crystal, space group, system, experimental value, method, remark, result
HgCsSbSe₃, "Cmc2₁, orthorhombic", "biaxial ε_∥ = -1%, (100) plane", -, LDA, -, mean atomic volume 29.3 A^3/atom
Sn₂Au₃Pd₃, "Amm2, orthorhombic", constrained to the Co₃Au₃Sn₂ lattice, -, PBEsol, -, average DOS within approximately ±0.2 eV of the Fermi level 0.372 states/eV per atom
4H-SiC, -, -, "band gap 3.26 eV (4H, indirect)", HSE06, -, calculated band-gap energy 3.17 eV
WS2, P63/mmc, -1.5% biaxial strain in the (0001) plane, -, PBE+D3(BJ), -, strain perpendicular to the (0001) plane 0.497 %
Zn₅Mg₃O₈, "Pm, monoclinic", -, -, SevenNet-0 (machine-learned potential), -, enthalpy of formation -1.92 eV/atom
CuNi₃Co₄, "Pmmm, orthorhombic", -, -, PBEsol, -, calculated band-gap energy 0.00 eV
Cu₃NiIr₂Co₂, "P1, triclinic", "biaxial ε_∥ = -0.8%, (001) plane", -, PBE, -, distance from cobalt to the furthest atom in its first coordination sphere 2.683 angstrom; strain perpendicular to the (001) plane 0.553 %
CuYLaO₄, "Aem2, orthorhombic", -, -, PBE, -, enthalpy of formation -2.59 eV/atom
BC₂N, "Pmm2, orthorhombic", under uniaxial strain of +3% in the [010] direction, -, PBE, -, lowest ω_opt(Γ) (< 0 if imaginary) 580.9 cm⁻¹; mean clamped-ion dielectric constant 5.979
BeSiN₂, "P6̄m2, hexagonal", -, -, PET-OMat-S (machine-learned potential), -, second-order elastic constant C11 -288.3 GPa; second-order elastic constant C12 1080 GPa; second-order elastic constant C13 -29.08 GPa; second-order elastic constant C33 184.9 GPa; second-order elastic constant C44 -2.88 GPa
TiSi2-type Al₂Ru, -, under uniaxial strain of +2% in the [100] direction, "unstrained Al2Ru (Fddd): band gap 0.3 eV (polycrystal, 95% dense, Arrhenius fit of resistivity above 500 K)", GW (G0W0@PBE), -, calculated band-gap energy 0.92 eV
AlGaIn₂N₄, "I4̄, tetragonal", -, -, PBEsol, -, a-axis lattice constant 4.732 angstrom; c lattice constant 9.280 angstrom; ρ 6.111 g/cm3; average nearest-neighbor distance 1.971 angstrom
MgHgS2, R3m, -, -, LDA, -, Debye temperature from elastic constants 212.3 K
NbZrSrKO₆, "F4̄3m, cubic", -, -, LAK, doubtful, m_h* (harmonic average over directions) 1.459 m_e
TaZrSi₄, "F222, orthorhombic", -, -, PET-OMat-S (machine-learned potential), -, mean atomic volume 15.6 A^3/atom
Al₂GaInN₄, "I4̄, tetragonal", at 10 gigapascals, -, PBEsol, without LO-TO splitting, highest optical phonon frequency at Γ 759 cm⁻¹
Al₂LuLaO₆, "P4/mmm, tetragonal", at 1.5 gigapascals, -, rSCAN, doubtful, m_h* (harmonic average over directions) 1.371 m_e
HfSi₃C₄, "P3m1, trigonal", -, -, PBEsol, -, average electron effective mass 0.42 m_e
CdAuAlO4, R3m, -, -, SevenNet-l3i5 (machine-learned potential), -, lowest ω_opt(Γ) (< 0 if imaginary) -190.3 cm⁻¹
cubic perovskite NbSrO₃, "Pm3̄m, cubic", "biaxial ε_∥ = -1.2%, (001) plane", unstrained NbSrO3 (Pnma): volume 13.07 Å³/atom (diffraction), PBE, -, mean atomic volume 13.2 A^3/atom
Pb₃C₂Ge, "P3m1, trigonal", -, -, TPSS, doubtful: it includes the strain energy of another functional's geometry, enthalpy of formation 1.17 eV/atom
BiNa₂SbO₆, "R3, rhombohedral", -, -, PBE+D3(BJ), doubtful, m_h* (harmonic average over directions) 5.700 m_e
GeTi₃O₈, "P312, trigonal", under uniaxial strain of -1.5% in the [0001] direction, -, PBEsol, -, calculated band-gap energy 3.61 eV
M'-TaYO₄, "P2/c, monoclinic", "biaxial ε_∥ = +1%, (100) plane", -, PBE, doubtful: the differences between the cells may be largely numerical noise or rounding, average electron effective mass 1.71 m_e